WO<sub>3</sub> (space group No. 221), +2.25% shear strain between [001] and [110]
functional: HISS+SOC
calculated band gap: 2.14 eV
experiment: unstrained WO3 (P21/c): band gap = 2.8 eV (approximate)

rock-salt LiF, +1.6% biaxial strain in the (110) plane, other dimensions held
functional: DFT (LDA)
calculated band gap: 8.95 eV
experiment: unstrained LiF (Fm-3m): band gap = 14.2 eV (bulk)

WTi<sub>5</sub>Sb<sub>2</sub> (space group No. 115)
functional: DFT-HSE06
calculated band gap: 0.00 eV

Mo<sub>2</sub>SSe<sub>2</sub>Te (space group No. 160), -2.4% biaxial strain in the (0001) plane
functional: HSE06+D3(BJ)
calculated band gap: 1.27 eV

3R-NbS<sub>2</sub>, +0.75% shear strain between [11-20] and [1-100]
functional: rVV10
calculated band gap: 0.00 eV
experiment: unstrained NbS2 (phase not stated): band gap = 0 eV (a metal, no gap)

TiIrRhPb (space group I-4m2)
functional: HSE12
calculated band gap: 0.00 eV

Lu2Te3 (space group P21/m)
functional: rev-vdW-DF2
calculated band gap: 0.79 eV

AlGaZn<sub>3</sub>O<sub>6</sub> (space group No. 160)
functional: DFT (LDA)
calculated band gap: 1.36 eV

SnHgK<sub>2</sub>Se<sub>4</sub> (space group No. 121), +3% biaxial strain in the (001) plane, other dimensions held
functional: r2SCANh
calculated band gap: 2.52 eV
experiment: unstrained SnHgK2Se4 (tetragonal): band gap = 2.01 eV

MnP-type NiSi (space group No. 62), +4.5% biaxial strain in the (001) plane
functional: DFT-PBEsol
calculated band gap: 0.00 eV
experiment: unstrained NiSi (Pnma): band gap = 0 eV (a metal, no gap)

ordered HfS₀.₅Se₀.₅Te (space group Imm2)
functional: DFT (LDA)
calculated band gap: 0.00 eV

MgAg2SnTe4 (space group I-4), -1.2% uniaxial strain along [100]
functional: DFT-HSE06
calculated band gap: 1.15 eV